Experimentally, Ba5In4Te4S7 (Imm2) has a = 4.376, b = 39.11, c = 7.345 Å (293 K, diffraction, on the paper's own axes).
Task: estimate the revPBE+D3 result for Ba5In4Te4S7 [Imm2, #44].
Answer: a 4.373 Å, cell length b 38.804 Å and cell parameter along the c axis 7.288 Å

Experimentally, ZrSiS (P4/nmm) has a = 3.544, c = 8.055 Å (tetragonal layered, powder XRD).
Task: estimate the r2SCAN+D3 result for ZrSiS [P4/nmm, #129].
Answer: a 3.536 Å and cell parameter along the c axis 8.079 Å

Experimentally, CoSb2O6 (P42/mnm) has a = 4.64, c = 9.25 Å (trirutile).
Task: estimate the HSE06+D3 result for trirutile CoSb2O6 (remark: D3 may have made this false).
Answer: a 4.632 Å and cell parameter along the c axis 9.244 Å

Experimentally, ZnGeP2 (I-42d) has a = 5.465, c = 10.708 Å (chalcopyrite, single crystal).
Q: What does r2SCAN meta-GGA give for chalcopyrite ZnGeP2 [I-42d]?
A: The a is 5.449 Å and the cell parameter along the c axis is 10.731 Å.